Compound; Symmetry; expt.; Method; Result
Pb2CuZr; No. 129; -; PBEsol; DOS within ~0.2 eV of E_F 0.524 states/eV per atom
diamond-cubic Ge; Fd-3m; volume 22.63 Å³/atom (diffraction); PET-OMAD-S (machine-learned potential); volume per atom 22.8 Å³/atom